Simulation summary

gadolinium(III) chloride in P63/m, #176, -1% [0001] uniaxial strain / DFT-LDA / net magnetization: 1.75 μB/atom; vs measured: unstrained GdCl3 (P63/m): saturation moment per atom 1.75 μB
ordered Mg0.5Zn0.5O in P3m1, #156, (0001) in-plane biaxial strain of +3.6%, no out-of-plane cell relaxation / GGA-PBE / ε_s: 9.3
aluminium tantalate in P2/c, #13 / GGA-PBEsol / V/N: 10.1 Å3/atom; vs measured: AlTaO4 (C2/m): volume 11.73 Å³/atom (diffraction)
Sc2Te2Se in I-4m2, #119 / GGA-PBE / lowest zone-center optical phonon frequency (negative if imaginary): -38.74 cm^-1
Eu2SnTiO6 in P4/mmm, #123 / DFT-LDA / net magnetization: 1.37 μB/atom
TaNb3P4 in Pm, -0.5% uniaxial strain along [001] / AM05 / calculated band-gap energy: 0.00 eV
ordered W0.5Mo0.5Co3 in P-6m2, #187, -1% biaxial strain parallel to (0001) / RPBE / net magnetization: 0.19 μB/atom
TaVO5 in I4mm, at 4 GPa / PET-MAD-S 1.6 (machine-learned potential) / V/N: 16.4 Å3/atom; vs measured: TaVO5 (Pnma) at ambient pressure: volume 16.19 Å³/atom (diffraction)
SrSnTi2O6 in P4/mmm, at 4 GPa / SevenNet-0+D3(BJ) (machine-learned potential) / V/N: 11.8 Å3/atom
ZrTiMoN3 in P3m1 / GGA-PBEsol / E_form: -1.35 eV per atom
Hf2Ti2C3N in R3m, +1.6% uniaxial strain along [1-100] / GGA-PBEsol / N(E) within ~0.2 eV of E_F: 0.183 states/eV per atom / strain energy per atom: 4.008 meV per atom / longitudinal stress in uniaxial tension (+) or compression (−): 7.248 GPa
Co2Ni5Al7 in P2/m, #10, +1.2% biaxial strain parallel to (010) / DFT-LDA / N(E) within ~0.4 eV of E_F: 0.487 states/eV per atom / strain energy per atom: 2.068 meV per atom / mean in-plane stress (negative in compression): 2.856 GPa
In3PAsSb in Cm, #8 / GGA-PBE / V/N: 30.5 Å3/atom
monoclinic aluminium niobate / GGA-PBEsol / directional harmonic mean hole mass ⟨1/m_h*⟩⁻¹: 2.857 m₀
BaSrRu2O6 in Imm2, #44 / DFT-LDA / a-axis lattice constant: 5.508 Å / b lattice parameter: 7.783 Å / cell length c: 5.548 Å / calculated density: 7.304 g/cm^3 / ⟨d_NN⟩: 2.076 Å
TaTi3Se8 in P-3m1, #164 / PBE+D3(BJ) / E_form: -1.04 eV per atom
Ce3ZrO8 in C2/m, #12, pressure: 20 GPa / GGA-PBE / calculated direct band gap: 2.385 eV
InGaAlSb3 in Cm, #8, space group Cm (form 1) before optimization / DFT-LDA / E_form: -0.14 eV per atom
LaAlSe3 in R-3c, #167 / AM05 / directional harmonic mean hole mass ⟨1/m_h*⟩⁻¹: 0.304 m₀
TaW3Si8 in Pmmm, #47, +3% biaxial strain parallel to (001) / SevenNet-l3i5 (machine-learned potential) / V/N: 14.6 Å3/atom
Al5InAs3P3 in P1, #1, +1.2% [100] uniaxial strain / SevenNet-0+D3(BJ) (machine-learned potential) / V/N: 22.3 Å3/atom
In10GaGe in C2 / GGA-PBE / average distance from the Ge site to its 12 nearest neighbors: 3.313 Å
SrPbTi2O6 in I-42m, #121, pressure: 8 GPa / GGA-PBEsol / dilatation ΔV/V: -3.872 %
TiSe2O6 in P21/c, +1.5% biaxial strain in the (100) plane / GGA-PBE / largest Ti–ligand distance in the first coordination shell: 1.980 Å / relative change in the (100) interplanar spacing: -0.755 %
CsBaSb4 in Pm, #6, +0.5% biaxial strain parallel to (100) / GGA-PBE / a-axis lattice constant: 5.462 Å / b lattice parameter: 4.338 Å / cell length c: 10.65 Å / calculated density: 5.065 g/cm^3 / ⟨d_NN⟩: 3.178 Å / d_min(Ba–first shell): 3.507 Å
AlMoN2 in P63/mmc, #194 / GGA-PBE / V/N: 9.5 Å3/atom
In5GaAs6 in Cm, #8 / HSE06 hybrid DFT / calculated direct band gap: 0.406 eV
MoSn3S8 in R-3m, #166, +2% biaxial strain parallel to (0001) / PET-MAD-S 1.6 (machine-learned potential) / V/N: 24.4 Å3/atom
BST50 in R3m, #160 / GGA-PBEsol / V/N: 12.3 Å3/atom
3C-SiC in F-43m / GGA-PBEsol / energy per atom referenced to the P3m1 structure: 0.83 meV per atom
bismuthyl bromide in P4/nmm, #129, lattice parameters set to BiOCl values / HSE06@PBE / calculated band-gap energy: 3.08 eV; vs measured: unstrained BiOBr (P4/nmm): band gap 2.75 eV (indirect)
NbTi3Si2Ge2 in Pmmm, #47 / GGA-PBE (remark: doubtful: it includes the strain energy of another functional's geometry) / E_form: -0.42 eV per atom